DFT results

[DFT-r2SCAN] Y4As2Se3 [C2/m]: volume = 27 Å³/atom
[r²SCAN+rVV10] SnGeTe2 [P21/m]: volume = 30 Å³/atom
[DFT-HSE06] Zr2Ac2O7 [Imma]: volume = 15 Å³/atom
[DFT-HSE06] Bi2MgO4 [P4/ncc], no spin: volume = 16 Å³/atom
[r²SCAN+rVV10] Ba11Sb4Te5 [Cc]: volume = 42 Å³/atom
[DFT-r2SCAN] Ga38AsN37 [P3]: volume = 12 Å³/atom
[DFT-r2SCAN] NbHf4Ba5N10 [P4/n]: volume = 18 Å³/atom
[r²SCAN+rVV10] TiTe4 [P4/mcc]: volume = 29 Å³/atom
[DFT-r2SCAN] TiSr3O5 [P4/mmm]: volume = 15 Å³/atom
[r²SCAN+rVV10] Fr [Im-3m], no spin: volume = 113 Å³/atom
[DFT-r2SCAN] SnTi3O8 [P-4m2]: volume = 12 Å³/atom
[r²SCAN+rVV10] ScMgCsSe2S [Cmcm]: volume = 28 Å³/atom
[DFT-r2SCAN] Co4ZrB4 [P42/n], no spin: volume = 9 Å³/atom
[DFT-r2SCAN] Mo3Co2Si3 [Pm]: volume = 12 Å³/atom
[DFT-HSE06] GeS2 [I-42d]: volume = 25 Å³/atom; vs experiment: volume 22.88 Å³/atom (diffraction)
[DFT-r2SCAN] GaScO3 [C2/m]: volume = 12 Å³/atom
[r²SCAN+rVV10] CaGeSi [R-3m]: volume = 22 Å³/atom
[DFT-r2SCAN] Hf2Zr3TaC3N3 [P2/m]: volume = 12 Å³/atom
[DFT-r2SCAN] KGe2TaO7 [P-31c]: volume = 16 Å³/atom
[DFT-r2SCAN] rhenium triboride [P-3m1]: volume = 8 Å³/atom
[r²SCAN+U] CuMn2AlO6 [P-1]: volume = 11 Å³/atom
[r²SCAN+rVV10] Ba2BeSiO2N2 [Cmc21]: volume = 14 Å³/atom
[DFT-r2SCAN] SnPtPr [P-62m]: volume = 23 Å³/atom
[DFT-r2SCAN] hafnium carbodiimide [R-3]: volume = 15 Å³/atom